DFT (r2SCAN) gives In5P3As2 (space group R3m, rhombohedral) a hole mass (harmonic mean over directions) of 0.124 m_e.
DFT (PBEsol) predicts that WMoS6 (space group P4mm) has a density of 3.391 g/cm³, a mean distance to the nearest neighbour of 2.206 Å, a lattice constant a of 6.295 Å, a lattice constant c of 5.835 Å and a mean distance from the S site to its first shell of neighbours of 2.265 Å.
PET-OMAD-S (machine-learned potential) gives TaHf7Si8 (space group Pmmm, orthorhombic) a volume of 17.0 Å³/atom.
PET-OMat-S (machine-learned potential) predicts that NaAs (space group P4/mmm, tetragonal) has a volume of 20.5 Å³/atom.
GW (G₀W₀@LDA) gives K2PdC2 (space group P-3m1) (on the lattice of Rb2PdC2) a theoretical band gap of 1.81 eV. Experiment gives K2PdC2 (P-3m1) an optical gap of 2.55 eV (at the absorption edge's inflection point, at an unstated temperature, by diffuse reflectance, on a powder).
PET-MAD-S 1.6 (machine-learned potential) gives Na6SbBi (space group P-6m2, hexagonal) (uniaxial [1-100] strain of +0.5%) (remark: without LO-TO splitting) a highest zone-center phonon of 199 cm-1.
DFT (PBE) predicts that Ti4C3 (space group R-3m) (on the lattice of Al4C3) has a density of states within about 0.2 eV of the Fermi level of 0.714 states/eV per atom.
DFT (PBEsol) predicts that In3Al2As5 (space group Cm, monoclinic) (-1.5% equibiaxial strain in (001)) has an energy relative to the unstrained cell of 3.831 meV/atom and a mean in-plane stress, positive in tension of -1.585 GPa.
GFN1-xTB (tight binding) predicts that Sn2Ge5Si5 (space group Pm, monoclinic) has a lowest optical phonon at the zone centre (negative if imaginary) of -35.48 cm⁻¹.
DFT (PBE) predicts that Ga3AlN4 (space group P-43m, cubic) (+1% [111] uniaxial strain, lateral dimensions fixed) has a static dielectric constant of 10.4.
PET-MAD-S 1.6 (machine-learned potential) gives TiTaSi2 (space group Pmmm) a formation energy of -0.37 eV/atom.
revPBE predicts that half-Heusler yttrium platinum bismuthide has a volume of 25.9 Å³/atom.
DFT (LDA) gives a sheet of vanadium(III) chloride (VCl3) a magnetic moment of 0.50 μB/atom.
WC predicts that tetragonal barium titanium oxide has a theoretical smallest direct gap of 2.314 eV. When it is measured, the smallest direct gap is 3.05 eV (tetragonal, single crystal, 298 K, from k^2 extrapolation, optical absorption edge).
MACE-MPA-0 (machine-learned potential) predicts that Ti2NiSi6 (space group Immm) has a lowest optical phonon at the zone centre (negative if imaginary) of 64.01 cm⁻¹.
DFT (PBEsol) gives γ-C2S (space group Pnma, orthorhombic) (-4.5% equibiaxial strain in (001)) a hole mass (harmonic mean over directions) of 3.046 m_e, an energy relative to the unstrained cell of 30.90 meV/atom and a mean in-plane stress, positive in tension of -8.225 GPa.
PBE+D3(BJ) gives TaMoS3Se (space group P3m1) (+3% biaxial strain in the (0001) plane) a lattice constant a of 3.357 Å, a lattice constant c of 12.02 Å, a density of 6.397 g/cm³, a mean distance to the nearest neighbour of 2.478 Å, a shortest distance from Ta to its first shell of neighbours of 2.480 Å and a longest distance from Ta to its first shell of neighbours of 2.482 Å.
DFT (PBEsol) gives Zn7S4Se3 (space group R3m, rhombohedral) (R3m-type order, 14% pairs of dissimilar atoms) a theoretical smallest direct gap of 1.330 eV.
DFT (PBEsol) predicts that Ti2Hf2VN5 (space group I4mm) has a magnetic moment of 0.03 μB/atom.
HSE03 predicts that InCu3O2 (space group R-3m, rhombohedral) (under 7.5 GPa pressure) has a theoretical band gap of 0.00 eV.
PBE+D3(BJ) predicts that AgH4AsO4 (space group P2/m, monoclinic) has a density of 4.180 g/cm³, a mean distance to the nearest neighbour of 1.242 Å, a lattice constant a of 4.487 Å, a lattice constant b of 3.403 Å, a lattice constant c of 6.525 Å and a β of the conventional cell of 90.20 °.
SevenNet-0 (machine-learned potential) gives HfZr2TiO8 (space group Cm) a volume of 14.0 Å³/atom.
SevenNet-0 (machine-learned potential) gives Sb2POI (space group P4/nmm, tetragonal) a formation energy of -0.49 eV/atom.
DFT (PBEsol) gives Al4P3As (space group Amm2, orthorhombic) (+2.4% [010] uniaxial strain, lateral dimensions fixed) (remark: doubtful) an electron effective mass of 0.30 m_e.
DFT (LDA) predicts that matlockite-type SrFBr (remark: doubtful) has a hole mass (harmonic mean over directions) of 1.019 m_e.
DFT (PBE) predicts that Mg2CdZnS4 (space group I-42m, tetragonal) has an electron effective mass of 0.21 m_e.
DFT (r2SCAN) predicts that AlBNSb (space group Cm, monoclinic) has a density of states within about 0.2 eV of the Fermi level of 0.216 states/eV per atom.
EAM (force field) gives TaNi2 (space group I4/mmm) (at 10 GPa) (remark: doubtful: it relaxed to a cell whose proportions differ from the given one's by over 8%) a lowest optical phonon at the zone centre (negative if imaginary) of 187.9 cm⁻¹.
PET-OMAD-S+D3(BJ) (machine-learned potential) gives alpha-mercury(II) iodide (+2.4% equibiaxial strain in (001)) an energy relative to the unstrained cell of 1.979 meV/atom and a mean in-plane stress, positive in tension of 0.351 GPa.
DFT (r2SCAN) predicts that NaRuO2 (space group R-3m, rhombohedral) (-4.5% [0001] uniaxial strain, lateral dimensions fixed) has a largest spin moment on one atom of 0.860 μB.
SevenNet-0 (machine-learned potential) gives Zr2AlC MAX phase (uniaxial [0001] strain of -0.5%) a volume of 17.6 Å³/atom.
PET-OMat-S (machine-learned potential) predicts that InGa3N3As (space group Cm) has a volume of 15.5 Å³/atom.